{"compound": "NiB", "space_group": "Cmcm", "system": "+0.75% uniaxial strain along [001]", "method": "PET-MAD-S 1.6 (machine-learned potential)", "atomic volume [Å³ per atom]": 7.9, "experiment": "unstrained NiB (Cmcm): volume 8.02 Å³/atom (diffraction)"}
{"compound": "potassium palladium chloride K2PdCl6", "space_group": "Fm-3m, #225", "method": "PBE", "remark": "doubtful", "⟨ε∞⟩": 3.577, "mean long-wavelength refractive index": 1.891}
{"compound": "PbTi2HfO6", "space_group": "R32", "method": "vdW-DF-cx", "remark": "doubtful: it includes the strain energy of another functional's geometry", "E_f [eV/atom]": -2.75}
{"compound": "intermetallic Zr6Fe7In16", "space_group": "I4/mmm, #139", "method": "PBE", "maximum local spin moment [μB]": 2.290}
{"compound": "B2 AuZn", "space_group": "Pm-3m, #221", "method": "r²SCAN", "bulk modulus K [GPa]": 136, "experiment": "bulk modulus 138.4 GPa (single crystal, from measured elastic constants)"}
{"compound": "barium strontium titanium oxide Ba2SrTi3O9", "space_group": "Pmm2, #25", "system": "uniaxial ε_[100] = +1%, ε⊥ = 0", "method": "PBE", "theoretical E_gap [eV]": 1.84}
{"compound": "AgCu3Ni2Sn2", "space_group": "Pm", "system": "+1% biaxial strain in the (001) plane", "method": "SevenNet-l3i5 (machine-learned potential)", "atomic volume [Å³ per atom]": 14.8}
{"compound": "cubic perovskite GeTiO3", "method": "PBEsol", "me* [m₀]": 0.27}
{"compound": "TaAs", "space_group": "I41md", "system": "+1.6% biaxial strain in the (001) plane, other dimensions held", "method": "PET-OMat-S (machine-learned potential)", "remark": "without LO-TO splitting", "highest-frequency Γ mode without LO–TO splitting [cm^-1]": 238, "experiment": "TaAs (I41md): highest zone-centre phonon 261 cm⁻¹ (at room temperature, by polarised Raman scattering, on a single crystal)"}
{"compound": "ordered Ge0.25Si0.75O2", "space_group": "P2/m, #10", "system": "-2.4% strain applied along the [100] axis", "method": "PBEsol", "direction-averaged hole mass mh (harmonic mean) [m₀]": 1.270, "elastic strain energy [meV atom⁻¹]": 4.467, "tension-positive uniaxial stress [GPa]": -6.846}
{"compound": "BaNi2Ge2", "space_group": "I4/mmm", "method": "MACE-MPA-0 (machine-learned potential)", "E_f [eV/atom]": -0.46}
{"compound": "TiHfCN", "space_group": "R3m", "system": "+3.6% uniaxial strain along [0001], other dimensions held", "method": "MACE-MPA-0 (machine-learned potential)", "elastic strain energy [meV atom⁻¹]": 18.55, "tension-positive uniaxial stress [GPa]": 14.61}
{"compound": "Ti2Nb2CN3", "space_group": "Pmmm, #47", "system": "uniaxial ε_[010] = +1%, ε⊥ = 0", "method": "PET-OMAD-S (machine-learned potential)", "elastic strain energy [meV atom⁻¹]": 1.819, "tension-positive uniaxial stress [GPa]": 5.638}
{"compound": "GeBiSb3S7", "space_group": "P3m1, #156", "method": "r²SCAN+rVV10", "atomic volume [Å³ per atom]": 23.9}
{"compound": "ordered Hf0.25Zr0.25Ti0.5O2", "space_group": "P2, #3", "method": "HSE06", "theoretical minimum direct energy gap [eV]": 4.420}
{"compound": "lead selenide PbSe", "system": "sheet", "method": "PBEsol", "theoretical E_gap [eV]": 1.10}